DFT results

According to HSE06, Ga5PBi3Sb (R3m) has a density of states within about 0.2 eV of the Fermi level of 0.043 states/eV per atom. At the PET-OMat-S (machine-learned potential) level, Ag7Al (Fm-3m) (remark: without LO-TO splitting) shows a top optical phonon of 179 cm⁻¹. At the PET-MAD-S 1.6 (machine-learned potential) level, intermetallic RbAg5 (P6/mmm) shows a shear modulus (Hill average) of 21.41 GPa, a Young's modulus (Hill average) of 56.22 GPa, an elastic constant C11 of 65.72 GPa, an elastic constant C12 of 30.95 GPa, an elastic constant C13 of 43.75 GPa and an elastic constant C33 of 101.7 GPa. At the OFR2 level, silver aluminium diselenide (P3m1) (-0.5% (0001) biaxial strain) shows a volume of 20.8 Å³ per atom. Experiment gives unstrained AgAlSe2 (I-42d) a volume of 23.83 Å³/atom (diffraction). At the PBEsol level, intermetallic Hf2V3Cu (R-3m) (remark: doubtful) shows a resistivity at 300 K of 84.2 μΩ cm. At the r²SCAN level, NaHTe (P21/m) shows an energy of formation of -0.49 eV per atom. At the r²SCAN level, cubic calcium ferrate(IV) shows a density of 4.548 g/cm³, a mean distance to the nearest neighbour of 2.028 Å, a lattice constant a of 3.745 Å and a mean distance from the Ca site to its 12 nearest neighbours of 2.648 Å. According to vdW-DF3-opt2, Ag1 Na1 S4 Sn1 Zn1 (I-4) has an energy of formation of -0.66 eV per atom. According to r²SCAN, bismuth orthoniobate (Cmc21) (+2% (001) biaxial strain) has a lowest optical phonon at the zone centre (negative if imaginary) of -234.4 cm⁻¹, a mean electronic relative permittivity of 5.954 and a long-wavelength refractive index (mean over directions) of 2.440. At the SevenNet-l3i5 (machine-learned potential) level, C1 In2 N2 O2 (P63/mmc) shows a shear modulus (Hill average) of 15.29 GPa, a Young's modulus (Hill average) of 43.82 GPa, an elastic constant C11 of 140.9 GPa, an elastic constant C12 of 119.8 GPa, an elastic constant C13 of 90.71 GPa and an elastic constant C33 of 114.7 GPa. According to LDA, BaSr3Mg2Sb2As2 (Cm) has a volume of 30.7 Å³ per atom. At the PBEsol level, Mg4Pt2GaGe (P-6m2) shows a volume of 17.5 Å³ per atom. According to evGW0@r²SCAN, KHO (Cmc21) has a computed band gap of 7.15 eV. At the r²SCAN+D3(BJ) level, γ-gallium monoselenide (+2% uniaxial strain parallel to [1-100]) (remark: without LO-TO splitting) shows a top optical phonon of 307 cm⁻¹. As measured, unstrained GaSe (γ, R3m) has a highest zone-centre phonon of 307.4 cm⁻¹ (single crystal, 298 K, A1 mode, Raman scattering). According to MACE-MPA-0 (machine-learned potential), Zr4InAl (P-6m2) has an elastic constant C44 of 50.78 GPa, a Poisson's ratio (Hill average) of 0.291, a longitudinal speed of sound in a polycrystal of 5.082 km/s, a transverse speed of sound in a polycrystal of 2.760 km/s and an elastic Debye temperature of 330.1 K. At the PBEsol level, MnCo (Pmma) (+0.5% biaxial strain in the (001) plane) shows a volume of 10.1 Å³ per atom. At the r²SCAN level, intermetallic CoRu3Ni4 (P4/mmm) (keeping the CoPt3Ni4 lattice) (remark: doubtful; without LO-TO splitting) shows a top optical phonon of 239 cm⁻¹. According to PBEsol, Sr3PtO4 (I4/mmm) has a volume of 15.3 Å³ per atom. According to r²SCAN+SOC, B19 TiPt (+1% (001) biaxial strain) has a volume of 15.6 Å³ per atom. When unstrained TiPt (Pm-3m) is measured, the volume is 16.26 Å³/atom (diffraction). At the LDA (VWN) level, Pt2CuGa (P4/mmm) shows a density of states within about 0.2 eV of the Fermi level of 0.198 states/eV per atom and a mean Fermi velocity of 5.048 10⁵ m/s. At the HSE06+BSE level, Ge2 O6 Ti1 (P-31m) (keeping the ZrGe2O6 lattice) shows a binding energy of the lowest direct exciton of 0.718 eV, an energy of the lowest bright exciton of 3.082 eV and a refractive index at 589 nm with excitons of 2.437. According to r²SCAN, As3 Ga7 N2 P2 (R3m) (+0.75% (0001) biaxial strain) (remark: without LO-TO splitting) has a top optical phonon of 595 cm⁻¹. According to r²SCAN+D3(BJ), tantalum silicide (Ta3Si2) (P4/mbm) has a density of states within about 0.4 eV of the Fermi level of 0.480 states/eV per atom. According to PET-OMAD-S (machine-learned potential), intermetallic IrCuIn4 (P4/mmm) has a shear modulus (Hill average) of 29.16 GPa, a Young's modulus (Hill average) of 78.75 GPa, an elastic constant C11 of 127.0 GPa, an elastic constant C12 of 65.28 GPa, an elastic constant C13 of 67.87 GPa and an elastic constant C33 of 132.9 GPa. According to rVV10, rhombohedral graphite (C) (R-3m) (-1% uniaxial strain along [11-20]) has a volume of 8.8 Å³ per atom. Experiment gives unstrained C (R-3m) a volume of 8.74 Å³/atom (diffraction). At the r²SCAN+D3(BJ) level, orthorhombic magnesium silicon nitride (-1.2% uniaxial strain parallel to [100]) shows a mean electronic relative permittivity of 4.073 and a long-wavelength refractive index (mean over directions) of 2.018. According to vdW-DF-cx, intermetallic YAu4 (I4/mmm) has a density of states within about 0.2 eV of the Fermi level of 0.376 states/eV per atom. At the HSE06 level, sodium bismuth double tungstate (I-4) shows a computed band gap of 4.31 eV. In the lab, NaBiW2O8 (alloy, I41/a) shows a band gap of 3.6 eV (10 K, optical transmission). According to HSEsol, intermetallic AgCu8 (I4/mmm) (+1.6% (001) biaxial strain) has a volume of 12.2 Å³ per atom. According to PBEsol, InLuZn (P-62m) (on the lattice of MgLuZn) has a mean distance to the nearest neighbour of 2.820 Å and a mean distance from the In site to its 12 nearest neighbours of 3.090 Å. At the HSE06 level, Ag3 As2 O8 Sc1 (C2/m) (under 8 GPa) shows a lattice constant a of 8.913 Å, a lattice constant b of 5.610 Å, a lattice constant c of 7.062 Å, a density of 6.089 g/cm³, a mean distance to the nearest neighbour of 1.813 Å and a shortest distance from Sc to its first shell of neighbours of 2.072 Å. According to HSE06, Au4 Mg2 S3 Se5 (P1) has a highest zone-centre vibration of the computed cell of 360.2 cm⁻¹ and an energy of mixing from MgAu2Se4 and MgAu2S4 in the I41/a structure of 3.710 meV/atom.